{"compound": "monoclinic In2Al2SbAs3", "space_group": "Cm", "method": "r2SCAN meta-GGA", "V/N [Å^3/atom]": 27.0}
{"compound": "tetragonal LaZn4Ag2", "space_group": "I4/mmm", "method": "mBEEF", "remark": "doubtful: it includes the strain energy of another functional's geometry", "heat of formation [eV atom⁻¹]": -0.26}
{"compound": "cubic BeZn3Te4", "space_group": "P-43m", "method": "r2SCAN meta-GGA", "heat of formation [eV atom⁻¹]": -0.53}
{"compound": "hexagonal Y3PtGa3Si2", "space_group": "P-62m", "method": "HSE06 hybrid DFT", "heat of formation [eV atom⁻¹]": -0.92}
{"compound": "tetragonal CsRb2ReO4", "space_group": "I-4", "method": "MACE-MPA-0+D3(BJ) (machine-learned potential)", "V/N [Å^3/atom]": 22.0}
{"compound": "orthorhombic HfZrO4", "space_group": "Cmmm", "system": "P = 12 GPa", "method": "r2SCAN meta-GGA", "unit-cell parameter a [Å]": 6.711, "cell length b [Å]": 6.723, "lattice parameter c [Å]": 3.201, "ρ [g/cm3]": 7.673, "avg. NN distance r_NN [Å]": 2.048, "minimum first-shell distance around Hf [Å]": 2.035}
{"compound": "rhombohedral Cd2Mg3S2Te3", "space_group": "R3m", "system": "(0001)-plane biaxial strain: +2%", "method": "HISS", "V/N [Å^3/atom]": 30.4}
{"compound": "orthorhombic Sn2F3Br", "space_group": "Cmcm", "method": "r2SCAN+SOC", "heat of formation [eV atom⁻¹]": -2.04}
{"compound": "Si3C", "space_group": "P3m1", "system": "at 15 GPa", "method": "WC", "V/N [Å^3/atom]": 12.8}
{"compound": "SrCaB4C4", "space_group": "I422", "method": "PBEsol+D3", "V/N [Å^3/atom]": 10.9}
{"compound": "PbHgSTe", "space_group": "Pmm2", "method": "DFT-LDA", "remark": "without LO-TO splitting", "top zone-centre optical mode [1/cm]": 224}
{"compound": "CdP2", "space_group": "I4122", "method": "r2SCAN meta-GGA", "V/N [Å^3/atom]": 22.4, "observed": "CdP2 (Pna21): volume = 23.07 Å³/atom (diffraction)"}
{"compound": "monoclinic Rb2AgInBr4", "space_group": "P2/m", "method": "MACE-MPA-0 (machine-learned potential)", "V/N [Å^3/atom]": 38.2}
{"compound": "trigonal Sc2InAl3N6", "space_group": "P-3m1", "system": "(0001)-plane biaxial strain: +0.8%", "method": "r2SCAN meta-GGA", "unit-cell parameter a [Å]": 3.076, "lattice parameter c [Å]": 14.91, "ρ [g/cm3]": 5.026, "avg. NN distance r_NN [Å]": 2.133, "minimum first-shell distance around Sc [Å]": 2.216, "longest Sc bond length in the first coordination shell [Å]": 2.217}
{"compound": "monoclinic ScHfZr3", "space_group": "Cm", "system": "under biaxial strain of +2.4% in the (001) plane, other dimensions fixed", "method": "r2SCAN+rVV10+SOC", "DOS near E_F (about ±0.2 eV) [states/eV per atom]": 1.475}
{"compound": "monoclinic In2AlGaO6", "space_group": "Cm", "method": "DFT-LDA", "remark": "doubtful: it includes the strain energy of another functional's geometry", "heat of formation [eV atom⁻¹]": -2.19}
{"compound": "cubic Rb2VMnF6", "space_group": "Fm-3m", "method": "SCAN+rVV10", "heat of formation [eV atom⁻¹]": -3.10}
{"compound": "tetragonal SrPdSn3", "space_group": "I4mm", "method": "r2SCAN meta-GGA", "V/N [Å^3/atom]": 26.3, "observed": "volume = 25.77 Å³/atom (diffraction)"}
{"compound": "tetragonal Hf2GaSb3", "space_group": "P-4m2", "method": "rev-vdW-DF2", "DOS near E_F (about ±0.2 eV) [states/eV per atom]": 0.390}
{"compound": "GaAlAs2", "space_group": "P3m1", "system": "+1.5% biaxial strain in the (0001) plane", "method": "GFN1-xTB (tight binding)", "energy relative to the unstrained structure [meV atom⁻¹]": 4.143, "average of the two in-plane principal stresses (tension taken as positive) [GPa]": 1.866}
{"compound": "hexagonal Ta4SnC2As", "space_group": "P-6m2", "method": "SOGGA", "heat of formation [eV atom⁻¹]": -0.57}
{"compound": "RbNaTeCl6", "space_group": "P312", "method": "r2SCAN meta-GGA", "CBM effective mass [m0]": 1.83}
{"compound": "tetragonal PtNi2Si2", "space_group": "P4/mbm", "method": "HSE06 hybrid DFT", "DOS near E_F (about ±0.2 eV) [states/eV per atom]": 0.101}
{"compound": "monoclinic Si4Ge2SnC", "space_group": "Cm", "method": "revTPSS", "remark": "doubtful: it includes the strain energy of another functional's geometry", "heat of formation [eV atom⁻¹]": 0.37}